DFT results

* orthorhombic Al3P2Sb (space group Imm2), (100)-oriented surface, 12.1 Å slab: optB86b-vdW ionization potential (IP) 5.5 eV
* Sc2S3 (space group Fddd): TASK computed widest DOS gap near the Fermi level EF 1.970 eV, computed highest occupied to lowest unoccupied eigenvalue gap 1.970 eV; vs experimental value: band gap 2.53 eV (powder, diffuse reflection spectroscopy)
* LuZnSn2, (100) film, about 8 Å thick, with Y for the outermost Lu: hybrid DFT (HSE06) electron work function 3.8 eV
* InGa3 (space group I4/mmm), (100) surface, 10.2 Å film: HISS (remark: doubtful) density of states within about 0.2 eV of the Fermi energy 0.335 states/eV per atom
* trigonal Ba3Sr2In4 (space group P-3m1), (10-11)-oriented surface, 4.6 Å slab: WC (remark: doubtful: it includes the strain energy of another functional's geometry) surface energy σ 0.7 J m⁻²
* tetragonal CeCr2CSi2 (space group P4/mmm), neutral antisite Cr on the Si sublattice (Cr_Si), simulation box of 24 atoms: hybrid DFT (HSE06) density of states within about 0.4 eV of the Fermi energy 0.611 states/eV per atom
* Pt3Cu16Au2Zn3 (space group C2), far pair: MACE-MPA-0 (machine-learned potential) binding energy Eb of the defect pair (negative for attraction) -0.033 eV
* rhombohedral Zn17AgSe18 (space group R3m): r²SCAN+D3(BJ)-ATM computed widest DOS gap near the Fermi level EF 1.755 eV, computed highest occupied to lowest unoccupied eigenvalue gap 0.000 eV
* tetragonal IrRhCoAl3 (space group P4mm), (110)-oriented surface, 4.2 Å slab: PBEsol+SOC highest spin moment of any atom 0.944 Bohr magnetons, maximum magnitude of the site-projected orbital moment 0.116 Bohr magnetons
* cubic V6SnGe (space group Pm-3), neutral Ge-site vacancy (v_Ge), simulation box of 32 atoms: r²SCAN+rVV10 density of states within about 0.4 eV of the Fermi energy 1.173 states/eV per atom
* hexagonal Ti2CoGa3 (space group P6_3/mmc), (10-10)-oriented surface, 8.7 Å slab: DFT (r2SCAN) mean NN distance 2.561 Å, film thickness t from the outermost nuclear positions 7.627 Å, closest atom–atom distance 2.426 Å
* SnHg3Se4 (space group I-42m), Li substituting for Hg (site 2 of 2), 1 in 12: hybrid DFT (HSE06) substitution energy E_sub -1.7 eV
* monoclinic In3Ga2P4As (space group Cm), neutral P-site vacancy (V_P) (site 2 of 4), 30-atom simulation cell, with respect to the elemental phases: DFT (r2SCAN) (remark: doubtful) formation energy 3.1 eV
* tetragonal InGa2Sn (space group P4/nmm), (100)-oriented surface, 4.9 Å slab: DFT-PBEsol electron work function 4.3 eV
* Li2BF5 (space group Fddd), Ge substituting for B, 1 in 4: PBEsol+D3 net spin magnetization integrated over the cell 1 Bohr magnetons, highest spin moment of any atom 0.248 Bohr magnetons
* monoclinic Na2Li2ZrO4 (space group C2/m): MACE-MPA-0+D3(BJ) (machine-learned potential) bulk modulus B0 70 GPa
* monoclinic Ta2Nb2Cr6CoNi (space group P2/m): hybrid DFT (HSE06) density of states within about 0.4 eV of the Fermi energy 0.865 states/eV per atom
* hexagonal CaHgSn (space group P6_3mc), (10-10)-oriented surface, 16.6 Å slab: hybrid DFT (HSE06) density of states within about 0.2 eV of the Fermi energy 0.250 states/eV per atom
* rhombohedral RhCo4 (space group R-3m): optB88-vdW magnetization M 1.4 μ_B/atom
* monoclinic CaGa4 (space group C2/m), (010)-oriented surface, 6.1 Å slab: r²SCAN+SOC (remark: doubtful) electron work function 3.8 eV
* CsK4CuO2Se (space group P4/mmm), N substituting for O, 1 in 8: DFT (r2SCAN) net spin magnetization integrated over the cell 1 Bohr magnetons, highest spin moment of any atom 0.477 Bohr magnetons
* rhombohedral W4Mo3 (space group R3m), neutral W-site vacancy (V_W) (next to 1 Mo and 7 W), simulation box of 28 atoms: DFT (r2SCAN) mean outward relaxation of the nearest neighbours around the defect -0.018 Å, maximum change in position of a host atom 0.032 Å
* orthorhombic Co5PtAl2 (space group Amm2): EAM (force field) volume per atom 13 A^3/atom
* wolframite-type MgWO4 (space group P2/c), Sr atom occupying a W lattice site (Sr_W), site fraction 1/8: hybrid DFT (HSE06) lattice constant a 4.819 Å, b lattice parameter 5.825 Å, length of lattice vector c 4.963 Å, average distance from the dopant site to its 6 nearest neighbors 2.520 Å, atomic volume change ΔΩ/Ω0 6.221 %